DFT results

rock salt ScSb (Fm-3m) | r2SCAN meta-GGA | formation enthalpy: -1.1 eV per atom; vs experimental value: formation enthalpy = -224 kJ/mol (298 K, direct synthesis calorimetry)
Na2AuBi (P63/mmc) | r2SCAN+rVV10 | formation enthalpy: -0.4 eV per atom